{"formula": "AgBO2", "sg": "C2/m", "case": "neutral O vacancy (site 1 of 2), 32-atom cell, from the pure elements", "xc": "DFT-HSE06", "remark": "doubtful: it includes the strain energy of another functional's geometry", "energy of formation [eV]": 5.10}
{"formula": "ordered CaSnSe1.5S0.5", "sg": "I4/mmm", "xc": "B3PW91", "atomic volume [Å³ per atom]": 26.3}
{"formula": "Ba4TeSeH4", "sg": "Cmmm", "xc": "DFT (LDA)", "atomic volume [Å³ per atom]": 23.7}
{"formula": "SrMgH4", "sg": "Cmc21", "xc": "DFT-PBEsol", "atomic volume [Å³ per atom]": 12.0}
{"formula": "(11-20) MoV6 surface", "sg": "R-3", "case": "5.6 Å film", "xc": "r2SCAN+SOC", "E_vac − EF [eV]": 4.20}
{"formula": "YFeGe2", "sg": "R-3m", "case": "(11-20) surface, 6.0 Å film", "xc": "DFT-PBEsol", "remark": "not the ground state", "E_vac − EF [eV]": 4.13}
{"formula": "orthorhombic LuFeO3", "sg": "Pnma", "xc": "DFT-HSE06", "a-axis length [angstrom]": 5.554, "b-axis length [angstrom]": 7.605, "unit-cell edge length c [angstrom]": 5.225, "crystal density [g cm⁻³]": 8.391, "mean nearest-neighbour (NN) spacing [angstrom]": 2.042, "minimum interatomic distance [angstrom]": 2.001, "measured": "a = 5.547, b = 7.565, c = 5.213 Å (diffraction, on the paper's own axes), density 8.46 g/cm³ (single crystal, X-ray density, X-ray diffraction)"}
{"formula": "ZrTaW2C4", "sg": "P21/m", "case": "(010) surface, 4.7 Å film", "xc": "DFT-PBEsol", "surface energy per unit area [J/m2]": 3.24}